Simulation summary

Q: What does PBEsol give for ordered Ga0.5Al0.5P (P3m1)?
A: The total (electronic + ionic) dielectric constant is 11.6.

Task: estimate the r2SCAN result for ordered GaP0.5As0.5 (Pmn21) ((001) plane strained biaxially by +2%).
Answer: total (electronic + ionic) dielectric constant 12.8

Task: estimate the r2SCAN result for w-boron nitride (+3% uniaxial deformation along [0001], cell otherwise fixed).
Answer: total (electronic + ionic) dielectric constant 7.1
Measurements on unstrained BN (phase not stated) find a static permittivity of 4.2 (ceramic, 298 K).

Task: estimate the PBEsol result for InGaAl2N4 (I-4) (at 2.5 GPa).
Answer: total (electronic + ionic) dielectric constant 10.0

Task: estimate the PBEsol result for GaBN2 (P3m1).
Answer: total (electronic + ionic) dielectric constant 10.5

Task: estimate the PBEsol result for wurtzite aluminum arsenide.
Answer: total (electronic + ionic) dielectric constant 11.5
As measured, AlAs (F-43m) has a static permittivity of 10.06 (300 K, derived from the measured refractive index).

Q: What does LDA give for Cs2HgF4 (I4/mmm) ((001) plane strained biaxially by -3%)?
A: The total (electronic + ionic) dielectric constant is 10.6.

Q: What does r2SCAN give for MgSc2GeO6 (P21/c) (pressurized to 5 GPa)?
A: The total (electronic + ionic) dielectric constant is 18.9.

Q: What does LDA give for Ta2O5 (Cmmm) (started as P2/m) (remark: doubtful)?
A: The total (electronic + ionic) dielectric constant is 102.9.
Experiment gives Ta2O5 (phase not stated) a static permittivity of 25 (298 K, approximate).

Task: estimate the PBEsol result for tetragonal zirconia (+2% uniaxial deformation along [100], cell otherwise fixed).
Answer: total (electronic + ionic) dielectric constant 123.2
When unstrained ZrO2 (tetragonal, P42/nmc) is measured, the static permittivity is 26 (ceramic, 298 K, at 100 kHz).

Q: What does PBE give for magnesium oxide ((001)-plane biaxial strain: +3%, cell clamped out of plane)?
A: The total (electronic + ionic) dielectric constant is 14.5.
In experiments on unstrained MgO (Fm-3m), the static permittivity is 9.8 (bulk).

Task: estimate the PBEsol result for NaInS2 (R-3m) ((0001) plane strained biaxially by +3%).
Answer: total (electronic + ionic) dielectric constant 16.7